Calculated properties

[RPBE] Zn3Pb (Pm-3m): bulk elastic modulus = 52 GPa
[PET-MAD-S 1.6 (machine-learned potential)] Mg₃S₂Te (P31m): bulk elastic modulus = 49 GPa
[SevenNet-l3i5+D3(BJ) (machine-learned potential)] K₃NaSe₂ (P4̄m2): bulk elastic modulus = 20 GPa
[PET-MAD-S 1.6 (machine-learned potential)] NbRu₃Al₂ (P3̄m1): bulk elastic modulus = 211 GPa
[SevenNet-0 (machine-learned potential)] Pd₂Au₃Ag (C2/m): bulk elastic modulus = 131 GPa
[MACE-MPA-0 (machine-learned potential)] YScNb₂O₈ (P2): bulk elastic modulus = 122 GPa
[DFT (PBE)] TiNbN₂ (P6̄m2): bulk elastic modulus = 274 GPa
[PET-MAD-S 1.6 (machine-learned potential)] Na4MgTe2BrCl (I4mm): bulk elastic modulus = 26 GPa
[PET-OMat-S (machine-learned potential)] Be₂CdZnTe₄ (Cm): bulk elastic modulus = 47 GPa
[PET-OMat-S (machine-learned potential)] La₃FeO₆ (R3): bulk elastic modulus = 110 GPa
[SevenNet-0 (machine-learned potential)] Sc₂AlGaO₆ (R3): bulk elastic modulus = 178 GPa
[MACE-MPA-0+D3(BJ) (machine-learned potential)] BiSb₃Te₆ (Pm): bulk elastic modulus = 38 GPa [lab value: BiSb3Te6 (alloy, R-3m): bulk modulus = 39 GPa (ultrasonic pulse-echo)]
[MACE-MPA-0 (machine-learned potential)] TiBi₂AlO₆ (R3̄) (remark: doubtful: the cell is unstable against strain in DFT): bulk elastic modulus = 123 GPa
[PET-OMat-S (machine-learned potential)] InGa₅P₃Sb₂As (Pm): bulk elastic modulus = 57 GPa
[PBE+D3(BJ)] HfZrS₃Te (P3m1): bulk elastic modulus = 35 GPa
[PBE+D3(BJ)] Nb₂Br₇Cl (Cm): bulk elastic modulus = 16 GPa